{"formula": "Li3SbO4", "sg": "I4/mmm", "xc": "GGA-PBEsol", "remark": "without LO-TO splitting", "maximum zone-center phonon frequency (no LO-TO splitting) [cm⁻¹]": 702}
{"formula": "Al3P2As", "sg": "Imm2", "case": "-1.5% uniaxial strain along [001]", "xc": "GGA-PBEsol", "remark": "without LO-TO splitting", "maximum zone-center phonon frequency (no LO-TO splitting) [cm⁻¹]": 434}
{"formula": "2H-AlCuO₂", "case": "-4.5% uniaxial strain along [0001]", "xc": "optB88-vdW", "remark": "without LO-TO splitting", "maximum zone-center phonon frequency (no LO-TO splitting) [cm⁻¹]": 872, "expt.": "unstrained AlCuO2 (rhombohedral delafossite, R-3m): highest zone-centre phonon = 767.2 cm⁻¹ (Raman spectroscopy)"}
{"formula": "Ni₂PtFe₃", "sg": "C2/m", "xc": "EAM (force field)", "remark": "without LO-TO splitting", "maximum zone-center phonon frequency (no LO-TO splitting) [cm⁻¹]": 285}